First-principles data

Crystal, Space group, Case, experiment, Theory, Remark, Result
hexagonal LuIrAl, P-62m, "(10-10) slab, thickness t = 6.0 Å", -, PBEsol, -, theoretical band gap 0.00 eV
orthorhombic Ca6Zn5Sn, Immm, -, -, r²SCAN, -, formation energy per atom -0.33 eV/atom
rhombohedral Sc4HfAl2, R-3m, "(0001) slab, thickness t = 7.3 Å", -, r²SCAN, -, average nearest-neighbour interatomic distance 2.879 angstrom; vertical distance between the film's topmost and bottommost nuclei 5.933 angstrom; minimum distance between any two atoms 2.813 angstrom
ZnSnO3, Pnma, -, "ZnSnO3 (R-3): optical gap = 3.7 eV (at an unstated temperature, by optical absorption)", r²SCAN, -, theoretical band gap 2.00 eV
CdZn2SeTe2, I-4m2, "(100) surface, 8.6 Å film", -, TASK, -, CBM depth below vacuum 2.98 eV
rhombohedral Sc3Rh4Cu, R-3m, "(10-10) slab, thickness t = 5.1 Å", -, r²SCAN, -, average nearest-neighbour interatomic distance 2.534 angstrom; vertical distance between the film's topmost and bottommost nuclei 3.966 angstrom; minimum distance between any two atoms 2.428 angstrom
triclinic Ru3Pt3Ag4Cu4, P-1, -, -, PBEsol, -, formation energy per atom 0.13 eV/atom
NiO2, R-3m, "sheet, 2 layers", -, rVV10, -, valence band maximum below the vacuum level 8.16 eV
orthorhombic YScO3, Pnma, "(001) slab, thickness t = 8.1 Å", -, LDA, -, CBM depth below vacuum 2.74 eV
tetragonal BaGa4, I4/mmm, "(100) slab, thickness t = 13.6 Å", -, PBEsol, -, surface formation energy 0.80 J m-2
monoclinic PbCd3Se2Te2, Pm, "Te_Pb[0], 32-atom cell, μi = μi(pure element)", -, r²SCAN+rVV10, doubtful: it includes the strain energy of another functional's geometry, formation energy E_f 1.93 eV
tetragonal VNi2Zn, P4/mmm, "(110) slab, thickness t = 3.6 Å", -, r²SCAN, -, surface formation energy 2.34 J m-2
VNi6In, P4/mmm, "neutral In-on-Ni antisite (next to 8 Ni and 4 V), 32-atom cell, from the pure elements", -, HSE06, doubtful: it includes the strain energy of another functional's geometry, formation energy E_f 1.34 eV
TiAl3Cu, Cm, -, -, r²SCAN, doubtful: it includes the strain energy of another functional's geometry, formation energy per atom -0.19 eV/atom
trigonal La6Co2Ni, P-31m, -, -, AM05, doubtful: it includes the strain energy of another functional's geometry, formation energy per atom -0.01 eV/atom
orthorhombic ScPdCu2Ni2, Imm2, -, -, LDA, doubtful: it includes the strain energy of another functional's geometry, formation energy per atom -0.38 eV/atom